When Cd2AsI (space group #122) is calculated with HSE06+D3, the atomic volume is 32 Å3/atom.

When CsRb8AuO (space group #63) is calculated with r²SCAN, the atomic volume is 70 Å3/atom.

When Ca4VO5 (space group #87) is calculated with r2SCAN+U, the atomic volume is 13 Å3/atom.

We ran r²SCAN on Sm2SbSi6N11 (space group #100) and found that its atomic volume is 12 Å3/atom.

In the lab, GaN (P63mc) shows a volume of 11.52 Å³/atom (diffraction). When gallium nitride (GaN) (space group #136) is calculated with r²SCAN, the atomic volume is 12 Å3/atom.

When platinum(II) iodide (PtI2) (space group #53) is calculated with r²SCAN, the atomic volume is 39 Å3/atom.

When Hf2TiNb3O9N3 (space group #4) is calculated with HSEsol, the atomic volume is 11 Å3/atom.

We ran r²SCAN on Y3InTe6 (space group #146) and found that its atomic volume is 35 Å3/atom.

When Sr2Ca2As2O (space group #139) is calculated with r²SCAN, the atomic volume is 25 Å3/atom.

When CrTiNbO6 (space group P312) is calculated with r2SCANh, the atomic volume is 10 Å3/atom.

We ran vdW-DF-cx on GeSb2O5 (space group Cmc21) and found that its atomic volume is 14 Å3/atom.

When Ba3BN3 (space group #63) is calculated with r²SCAN, the atomic volume is 21 Å3/atom.

We ran r²SCAN on La3YSi8 (space group P-4m2) and found that its atomic volume is 21 Å3/atom.

When Cu2CdGeSe2S2 (space group #5) is calculated with HSE06, the atomic volume is 22 Å3/atom.

We ran r²SCAN on ZrNiBeB (space group #63) and found that its atomic volume is 11 Å3/atom.

When KMgI3 (space group Pnma) is calculated with r2SCAN+rVV10, the atomic volume is 36 Å3/atom.

We ran HSE06 on SnGe2O6 (space group #136) and found that its atomic volume is 10 Å3/atom.

We ran HSE06 on LiHfPtGa (space group #216) and found that its atomic volume is 15 Å3/atom.

When Sr2IrAl (space group #160) is calculated with r2SCAN+rVV10, the atomic volume is 33 Å3/atom.

We ran r2SCAN+rVV10 on HfNS (space group #164) and found that its atomic volume is 15 Å3/atom.

When Ru3V2O10 (space group #136) is calculated with r²SCAN, the atomic volume is 10 Å3/atom.

We ran HSE06 on BaWO3F2 (space group #4) and found that its atomic volume is 17 Å3/atom.

We ran r2SCAN+rVV10 on PbSnGe2Te4 (space group #8) and found that its atomic volume is 30 Å3/atom.

Experimentally, CrO2 (P42/mnm) has a volume of 9.50 Å³/atom (diffraction). When rutile CrO2 (space group P42/mnm) is calculated with r²SCAN, the atomic volume is 9 Å3/atom.